As measured, LiCl (Fm-3m) has a volume of 17.00 Å³/atom (diffraction). DFT-PBEsol predicts that rock-salt lithium chloride in Fm-3m has a volume of 16.4 Å³/atom.
DFT-PBEsol gives Bi3As5 in R3m a volume of 26.2 Å³/atom.
optB88-vdW predicts that In6AsP2Sb3 in P31m has a volume of 32.3 Å³/atom.
DFT-PBE predicts that WGeSi in Cmmm has a volume of 14.6 Å³/atom.
DFT-PBE gives titanium orthosilicate in C2 a volume of 18.9 Å³/atom.
PET-OMat-S (machine-learned potential) gives ordered Hf0.5Zr0.25Ti0.25O2 in I-4 a volume of 11.1 Å³/atom.
DFT-PBEsol gives Ta5NbC6 in Pmmm a volume of 11.0 Å³/atom.
DFT-PBE predicts that PtPdSi2 in Pmn2_1 has a volume of 15.2 Å³/atom.
MACE-MPA-0 (machine-learned potential) predicts that HfWO5 in Pmc21 has a volume of 18.0 Å³/atom.
DFT-PBE predicts that Mg2ZnO3 in Immm has a volume of 9.8 Å³/atom.
Measurements on YN (Fm-3m) find a volume of 14.50 Å³/atom (diffraction). DFT-PBE predicts that B1 yttrium mononitride has a volume of 14.7 Å³/atom.
DFT-PBE predicts that ordered Al0.75In0.25Sb in P-43m has a volume of 31.5 Å³/atom.